{"compound": "ordered ZnSn₀.₅Ge₀.₅As₂", "space_group": "I4̄, no. 82", "system": "600 K", "method": "r2SCAN", "cubic anharmonicity of the forces at classical thermal amplitudes as a percentage of the harmonic term": 24, "percentage share of four-phonon interactions in the scattering of heat-conducting phonons": 16, "Wigner coherence term as a percentage of total κL": 3}
{"compound": "Cu₂CdGeSe₃S", "space_group": "Cm, no. 8", "method": "r²SCAN + spin-orbit coupling", "remark": "The undoped crystal's own electrons and holes change the coefficient by 10 μV/K or more up to 10¹⁹ per cm³ at 600 K and up to 10²⁰ at 900 K, and the second set's often at heavier doping and lower temperature too. Those values, of which some even have their sign reversed, hang on the gap, and on giving electrons and holes the same relaxation time. r2SCAN usually makes a gap too narrow. HSE06 gives these bands a gap of 0.97 eV", "intrinsic carrier density at 300 K [per cm³]": 1.6e+16, "intrinsic carrier density at 600 K [per cm³]": 9e+17, "intrinsic carrier density at 900 K [per cm³]": 5e+18}
{"compound": "Cu₂CdSiS₄", "space_group": "Pmn2₁, no. 31", "method": "r2SCAN", "hole Fröhlich polaron binding energy [meV]": 29, "electron Fröhlich polaron binding energy [meV]": 14}
{"compound": "strontium magnesium molybdate", "space_group": "I4/m, no. 87", "method": "r2SCAN", "average volume per atom [A^3/atom]": 12.3, "measured": "Sr2MgMoO6 (P-1): volume = 12.29 Å³/atom (diffraction)"}
{"compound": "Sr₁₀FeRu₄O₂₀", "space_group": "I4/m, no. 87", "method": "r²SCAN+U", "centroid of the phonon DOS [cm^-1]": 285, "Debye characteristic temperature from the first moment of the phonon spectrum [K]": 546, "largest frequency gap in the phonon band structure [cm^-1]": 21, "phonon zero-point energy EZP [meV atom⁻¹]": 53.0, "cV(298 K) [J/(g K)]": 0.440}
{"compound": "Pb2CoTeO6", "space_group": "R-3", "method": "r²SCAN+U", "remark": "has imaginary modes; without LO-TO splitting", "maximum zone-center phonon frequency (no LO-TO splitting) [cm^-1]": 704}
{"compound": "LaCu3O4", "space_group": "Pm-3n", "method": "r2SCAN", "computed VBM–CBM gap [eV]": 0.00}
{"compound": "Ca₃Cu₂O₄Cl₂", "space_group": "I4/mmm, no. 139", "method": "r2SCAN", "computed VBM–CBM gap [eV]": 0.50, "measured": "band gap = 1.4 eV (single crystal, 77 K, scanning tunnelling spectroscopy)"}